Simulation summary

NbOBr3 in Aem2 was studied in rev-vdW-DF2, where its hole mass (harmonic mean over directions) equals 1.657 m_e.

Within GFN1-xTB (tight binding), intermetallic Pt₁₆ZrBi in C2/m, monoclinic is found to have a shear modulus (Hill average) of 17.60 GPa, a Young's modulus (Hill average) of 50.99 GPa, a Poisson's ratio (Hill average) of 0.449, a longitudinal speed of sound in a polycrystal of 3.287 km/s, a transverse speed of sound in a polycrystal of 1.001 km/s and an elastic Debye temperature of 129.6 K.

Ir₂Pt₅Ge₃Si₅ in R3m, rhombohedral was studied in r²SCAN, where its volume equals 17.2 Å³ per atom.

wolframite-type NiMoO₄ (-1% (001) biaxial strain) was studied in GGA-PBEsol, where its largest spin moment on one atom equals 1.439 μB, its energy relative to the unstrained cell equals 2.012 meV/atom and its mean in-plane stress, positive in tension equals -2.840 GPa. Experiment gives unstrained NiMoO4 (C2/m) an ordered moment of 1.62 μB (for Ni, 1.5 K, neutron powder diffraction).

Zr₃TaC₂ (zirconium tantalum carbide) in Pm, monoclinic was studied in GGA-PBEsol, where its calculated band gap equals 0.00 eV.

Lu₂Co₃NiSi₄ (lutetium cobalt nickel silicide) in I2₁2₁2₁, orthorhombic was studied in PET-OMat-S (machine-learned potential), where its formation energy equals -0.81 eV per atom.

PuPt2 in Fd-3m was studied in GGA-PBEsol, where its lattice constant a equals 7.601 Å, its density equals 19.19 g/cm³ and its mean distance to the nearest neighbour equals 2.842 Å. When it is measured, a = 7.652 Å (cubic Laves phase (MgCu2 type)).

BiAs₇S₁₂ in Pm, monoclinic (lattice fixed to that of BiAs₇Se₁₂) was studied in r²SCAN+D3(BJ), where its mean distance to the nearest neighbour equals 2.318 Å and its mean distance from the S site to its first shell of neighbours equals 2.499 Å.